DFT results

Compound; Symmetry; System; observed; Method; Result
VSbO4; P-421m; -; -; r2SCAN+U; E_form -2.09 eV/atom
BiAuBr₆; C2/c, No. 15; -; -; an optimally tuned hybrid (PBE-based); "optimally tuned short-range exact-exchange fraction 35.6 %; spread of the WF selected for tuning 1.96 Å²"
TlBi₂CuTe₄; Cmc2₁, No. 36; -; -; r2SCAN+rVV10; incompressibility 31 GPa
NaCrON; I2₁2₁2₁, No. 24; -; -; r2SCAN+rVV10; "ferromagnetic stabilization energy at fixed geometry 11.9 meV per magnetic atom; change in ferromagnetic stabilization energy per 1% increase in volume -0.50 meV per magnetic atom; relative volume difference between parallel and antiparallel spin alignments (parallel minus antiparallel) -0.19 %; ratio of local moment magnitudes in the ferromagnetic state to those in the antiferromagnetic state 1.04"
FrCs₂AgAt₄; Cm, No. 8; -; -; r2SCAN+rVV10; total magnetic moment per atom 0.00 Bohr magnetons per atom
NaAlTiO₄; Pm, No. 6; nonmagnetic calculation; -; r²SCAN; E_form -2.99 eV/atom
BiFeF6; R-3; -; -; r2SCAN+U; E_form -2.58 eV/atom
K₄TiRuO₆; Amm2, No. 38; -; -; r²SCAN; total magnetic moment per atom 0.00 Bohr magnetons per atom
Cu₃Mn₂O₃F₃; P1, No. 1; -; -; r²SCAN; total magnetic moment per atom 0.00 Bohr magnetons per atom
TlVI3; P63/mmc; -; -; r2SCAN+U+rVV10; mean atomic volume 35.5 Å^3/atom
TiCu₂; Cmcm, No. 63; -; -; r²SCAN; "site magnetic moment (max.) 0.57 μ_B; μ_0M_s 0.00 T; magnitude of the spin polarization at the Fermi level 0.0 %; ferromagnetic stabilization energy relative to the lowest competing magnetic order -11 meV per magnetic atom"
Li₂Ta₂Ir₃Al; R3m, No. 160; -; -; GGA-PBE; E_form -0.61 eV/atom
Li₂C₃Se; R32, No. 155; -; -; r²SCAN; "shear modulus 40.3 GPa; elastic modulus (E) 98.5 GPa"
Fe₂HfO₄; I4₁/a, No. 88; -; -; r²SCAN; incompressibility 200 GPa
TlHgCl₃; Pm3̄m, No. 221; -; TlHgCl3 (Pnma): band gap = 2.74 eV (single crystal, 292 K, optical absorption edge); r2SCAN+rVV10; computed band gap 0.00 eV
BaCrAlP2; P42/mmc; -; -; r²SCAN; E_form -0.87 eV/atom